Computed values

At the MS1 level, substitutional Ba on the Ti site in antiferrodistortive SrTiO3 (sublattice concentration 1/8) shows a calculated widest gap near the Fermi level of 1.548 eV and a calculated gap between filled and empty levels of 0.224 eV. In the lab, SrTiO3 (perovskite, I4/mcm) shows a band gap of 3.25 eV (single crystal, 8 K, time-gated photoluminescence).

At the DFT-LDA level, the (100) facet of CsRbOsO4 in I-4 (16.6 Å thick layer) shows an ionization energy of 4.3 eV.

According to DFT (PBEsol), the (110) facet of ZrIrNiAl in F-43m (4.4 Å thick layer) has a calculated band gap of 0.0 eV.

According to HSE12s, Sm2CrMoO8 in I-4m2 has a density of states within about 0.4 eV of the Fermi level of 0.269 states/eV per atom, a spin polarisation near the Fermi level of 99.99 % and a largest spin moment on one atom of 5.376 μB.